Calculated properties

## EuCuAs [I4₁md]
r2SCAN meta-GGA results
DOS near E_F (about ±0.2 eV): 1.435 states/eV per atom
DOS spin polarization near E_F: 99.69 %
largest local spin magnetic moment μ_spin: 6.473 μB
measured: EuCuAs (hexagonal BeZrSi-type, P63/mmc): ordered moment 6.95 μB (for Eu, 1.5 K, powder neutron diffraction)